DFT results

With RPBE, we obtain for MnFePdNi (space group Pmm2) a volume of 13.6 Å³/atom.
Calculations on CuO (space group P42/mmc) (-1.5% (001) biaxial strain) with CHGNet 0.3.0 (machine-learned potential) yield a volume of 10.9 Å³/atom. Experimentally, unstrained CuO (C2/c) has a volume of 10.13 Å³/atom (diffraction).
Calculations on ordered Mg0.5Zn0.5O (space group P3m1) (pressure: 5 GPa) with PBE+D3 yield a volume of 11.7 Å³/atom.
Calculations on ZrTiSi4 (space group F222) (+0.8% biaxial strain in the (010) plane) with GGA-PBE yield a volume of 15.7 Å³/atom.
With GGA-PBE, we obtain for ordered Sn0.5Ge0.5Se (space group R-3m) (+3% (11-20) biaxial strain) a volume of 26.1 Å³/atom.
With GGA-PBE, we obtain for τ-Co20Al3B6 a volume of 9.8 Å³/atom.
With vdW-DF2, we obtain for PtAg3 (space group Pm-3m) a volume of 19.4 Å³/atom.
With GGA-PBEsol, we obtain for ordered Ge0.25Si0.75 (space group R3m) (-0.75% (0001) biaxial strain) a volume of 20.4 Å³/atom.